Computed values

Formula  Symmetry  Case  Theory  Remark  Result  lab value
neptunyl difluoride (NpO2F2)  R-3m  atomically thin sheet, 2 monolayers  rVV10+SOC  -  largest on-site spin moment 0.891 μ_B; largest orbital moment magnitude on any atom 1.869 μ_B  -
gadolinium(III) oxide (Gd2O3)  -  slab model of the (0001) surface, thickness ~12 Å, Se replacing the outermost O atoms  HSEsol  -  largest on-site spin moment 6.882 μ_B  -
rhombohedral perovskite lanthanum aluminum oxide  -  tungsten substituting for aluminum (W_{Al}), 1 out of 8  PBEsol  doubtful: differences from other cells or methods may come from unequal k-meshes, smearings or other settings  largest on-site spin moment 1.277 μ_B  -
rubidium nickel tribromide (RbNiBr3)  P63/mmc  (11-20) facet, film 10.9 angstroms in thickness  PBEsol  not the ground state  largest on-site spin moment 1.371 μ_B  -
Mn2Fe3Pt2Ni3  P4mm  (110) surface, 5.5 Å film  HSEsol  not the ground state  largest on-site spin moment 4.582 μ_B  -
MnAg3S4  I-42m  (100) surface, 5.6 Å film  r2SCAN  -  largest on-site spin moment 2.602 μ_B  -
F4NiSr  -  slab model of the (010) surface, approximately 7 Å thick, indexed in the ordered unit cell, with Cl on the outermost F sites  PBEsol  -  largest on-site spin moment 1.610 μ_B  -
caesium silver iron chloride double perovskite  -  -  SCAN+rVV10  not the ground state  largest on-site spin moment 3.981 μ_B  ordered moment 3.5 μB (for Fe, 1.5 K, neutron powder diffraction)
HMnNiO3  Cmc21  -  r2SCAN  -  largest on-site spin moment 3.375 μ_B  -
Y2MnZrS6  R3  -  r2SCAN  -  largest on-site spin moment 4.409 μ_B  -
Ag2CrF8Ga(010) surface  Cmmm  film 11.4 angstroms in thickness  r2SCAN+rVV10  -  largest on-site spin moment 2.536 μ_B  -
MnSe2O5  C2/c  (001) surface, 5.1 Å film  r2SCAN+rVV10  -  largest on-site spin moment 4.359 μ_B  -